Crystal & Space group & System & observed & Functional & Remark & Result \\
\hline
BaPbWO6 & P312 & - & - & DFT-PBEsol & - & shear modulus (Hill average) 26.96 GPa; Young's modulus (Hill average) 72.46 GPa; elastic constant C11 164.8 GPa; elastic constant C12 102.4 GPa; elastic constant C13 44.36 GPa \\
Na2CsNbO4 & I-42m & -2% biaxial strain in the (001) plane & - & vdW-DF3-opt2 & - & volume 18 Å³/atom \\
orthorhombic TaIr$_5$ & No. 65 & - & - & mBEEF & - & density of states within about 0.2 eV of the Fermi level 0.564 states/eV per atom \\
La6MoO12 & R-3 & at 2 GPa & - & PET-MAD-S 1.6 (machine-learned potential) & - & volume 16 Å³/atom \\
monoclinic BiInS$_3$ & No. 11 & +1.6% (010) biaxial strain, out-of-plane dimension fixed & BiInS3 (Pnma): band gap 1.3 eV (film, 500 nm, optical absorption) & DFT-HSE06 & - & calculated band gap 2.1 eV \\
BaSrSn2N4 & I-4 & - & - & DFT-PBEsol & - & volume 17 Å³/atom \\
CsRb2Na3P2 & R-3m & - & - & r²SCANh & - & calculated band gap 1.0 eV \\
fluorite-type PtSn2 & Fm-3m & +1% biaxial strain in the (111) plane & - & DFT-r2SCAN & - & lowest optical phonon at the zone centre (negative if imaginary) 121.8 cm⁻¹ \\
orthorhombic ordered HfSn$_{0.5}$Si$_{0.5}$O$_4$ & No. 35 & - & - & PET-OMat-S (machine-learned potential) & - & shear modulus (Hill average) 109.5 GPa; Young's modulus (Hill average) 279.8 GPa; Poisson's ratio (Hill average) 0.278; longitudinal speed of sound in a polycrystal 6.817 km/s; transverse speed of sound in a polycrystal 3.780 km/s; elastic Debye temperature 556.8 K \\
B3 CaTe & - & - & CaTe (Fm-3m): optical gap 4.1 eV & DFT-r2SCAN & - & calculated band gap 3.4 eV \\
tetragonal KLi$_2$BP$_2$ & No. 139 & - & - & PET-OMat-S (machine-learned potential) & - & lowest optical phonon at the zone centre (negative if imaginary) 87.01 cm⁻¹ \\
Hf2ZrIn & P4/mmm & - & - & DFT-PBEsol & - & density of states within about 0.2 eV of the Fermi level 0.830 states/eV per atom; mean Fermi velocity 3.626 10⁵ m/s; shear modulus (Hill average) 47.87 GPa; Young's modulus (Hill average) 124.8 GPa; elastic constant C11 200.0 GPa; elastic constant C12 27.39 GPa \\
Hf2GaSb3 & P-4m2 & at 6 GPa & - & DFT (LDA) & - & density of states within about 0.2 eV of the Fermi level 0.327 states/eV per atom \\
tetragonal Ti$_2$Ru$_3$IrAl$_2$ & No. 123 & - & - & DFT-PBEsol & - & volume 14 Å³/atom \\
rhombohedral CoGaF$_6$ & No. 148 & - & - & DFT-r2SCAN & - & spin polarisation near the Fermi level -100 %; largest spin moment on one atom 3.218 μB \\
tetragonal Ta$_8$Cu & No. 139 & - & - & optPBE-vdW & - & density of states within about 0.2 eV of the Fermi level 0.974 states/eV per atom \\
ScInN2 & R-3m & - & - & DFT (LDA) & - & formation energy -1.3 eV/atom \\
NaSr2LaSe4 & P2/m & on the lattice of NaSr2LaS4 & - & DFT-HSE06 & - & mean distance to the nearest neighbour 2.920 Å; mean distance from the Se site to its 6 nearest neighbours 2.976 Å \\
orthorhombic BaMgIn$_2$Ge & No. 44 & - & - & DFT-HSE06 & - & calculated band gap 0.0 eV \\
monoclinic BaLaH$_5$ & No. 15 & - & - & PET-MAD-S 1.6 (machine-learned potential) & - & volume 16 Å³/atom \\
orthorhombic ordered Mg$_{0.75}$Zn$_{0.25}$S$_{0.25}$Te$_{0.75}$ & No. 25 & - & - & DFT-r2SCAN & - & mean distance from Zn to its 4 nearest neighbours 2.650 Å \\
trigonal LiIrTe$_2$ & No. 164 & - & - & DFT-PBEsol & - & volume 21 Å³/atom \\
tetragonal CaAg$_5$Mg & No. 119 & - & - & DFT-r2SCAN & - & phonon-limited resistivity at 300 K 7 μΩ cm \\
orthorhombic ordered InP$_{0.25}$As$_{0.25}$Sb$_{0.5}$ & No. 25 & biaxially strained by +0.5% in the (001) plane & - & PET-OMat-S+D3(BJ) (machine-learned potential) & - & volume 31 Å³/atom \\
cubic HfNbAl$_4$ & No. 216 & - & - & DFT-HSE06 & - & density of states within about 0.2 eV of the Fermi level 0.361 states/eV per atom \\
HfTaAu & P4/nmm & - & - & DFT-r2SCAN & - & resistivity from phonons at 300 K (in the basal plane) 28.76 μΩ cm; resistivity from phonons at 300 K (along c) 60.42 μΩ cm; electron-phonon coupling constant λ 0.580; electrons' mean free path at 300 K 4.036 nm \\
tetragonal ZrWMo & No. 107 & - & - & DFT-PBEsol & - & density of states within about 0.2 eV of the Fermi level 0.669 states/eV per atom; mean Fermi velocity 5.244 10⁵ m/s; shear modulus (Hill average) 90.67 GPa; Young's modulus (Hill average) 236.4 GPa; elastic constant C11 389.7 GPa; elastic constant C12 110.5 GPa \\
CaPdO3 & Cmcm & - & - & DFT-PBEsol & - & volume 11 Å³/atom \\
HgGa2Se4 & P-42m & - & - & DFT-r2SCAN & - & formation energy -0.6 eV/atom \\
rhombohedral MoPd$_4$ & No. 166 & +1.5% (0001) biaxial strain, out-of-plane dimension fixed & - & SevenNet-0 (machine-learned potential) & without LO-TO splitting & highest zone-center phonon frequency 238 cm-1 \\
orthorhombic GaB$_4$As$_4$Sb & No. 44 & - & - & optB88-vdW & doubtful: the gap is so narrow that the bands may be inverted & mean electron effective mass 0.33 m_e \\
cubic BNbO$_4$ & No. 216 & biaxially strained by +2% in the (001) plane & - & DFT-PBEsol & - & calculated band gap 4.3 eV \\